Computed values

| compound | symmetry | case | theory | remark | result | experimental value |
|---|---|---|---|---|---|---|
| Hf3Si3N8 | Pm, no. 6 | - | DFT (PBE) | - | electron effective mass m* 0.79 m_e | - |
| trigonal Se | - | - | HSE06@PBE | - | calculated energy band gap 1.52 eV | band gap 1.84 eV (gray, helical chains) |
| TiTa | Cmmm, no. 65 | - | DFT (PBE) | - | lowest Γ-point phonon frequency excluding acoustic modes (imaginary reported as negative) -31.70 cm-1 | - |
| ordered In0.25Ga0.5Sc0.25N | P-42m, no. 111 | uniaxially strained by +2% along [100] | B3LYP | - | calculated minimum direct energy gap 3.410 eV | - |
| GeS | R3m, no. 160 | (0001) plane strained biaxially by +0.75% | DFT (PBEsol) | - | calculated energy band gap 0.20 eV | unstrained GeS (Pnma): band gap 1.6 eV |
| Li6In5Sn | P3m1, no. 156 | - | DFT (PBE) | - | formation energy per atom -0.24 eV/atom | - |
| C15 CaPt2 | - | - | DFT (PBEsol) | - | volume per atom 18.3 Å^3/atom | - |
| alpha-PbO2-type GeO2 | - | - | DFT (r2SCAN) | - | electron effective mass m* 0.25 m_e | - |
| zinc-blende ZnTe | - | - | DFT (PBE) | - | volume per atom 29.6 Å^3/atom | volume 28.22 Å³/atom (diffraction) |
| W2TiVO8 | Immm, no. 71 | (001) plane strained biaxially by +2.4% | DFT (PBE) | not the ground state | volume per atom 11.4 Å^3/atom | - |
| GaAlBAs3 | P3m1, no. 156 | - | PET-MAD-S 1.6 (machine-learned potential) | - | C44 45.74 GPa | - |
| NbN | P63mc, no. 186 | - | PET-OMAD-S (machine-learned potential) | - | lowest Γ-point phonon frequency excluding acoustic modes (imaginary reported as negative) 111.8 cm-1 | - |
| ordered ZnSn0.5Ge0.5O3 | R3, no. 146 | (0001) plane strained biaxially by +1.5% | DFT (r2SCAN) | - | volume per atom 10.9 Å^3/atom | - |
| ordered Sn0.1Si0.9 | Imm2, no. 44 | - | PET-OMAD-S (machine-learned potential) | without LO-TO splitting | top zone-centre optical mode 492 cm-1 | - |
| Ti4CoNiCu2 | P4mm, no. 99 | - | DFT (PBE) | - | volume per atom 14.0 Å^3/atom | - |
| NiW3 | Fm-3m, no. 225 | lattice parameters set to TaW3 values | DFT (PBE) | - | maximum atom-resolved spin moment 0.000 Bohr magnetons | - |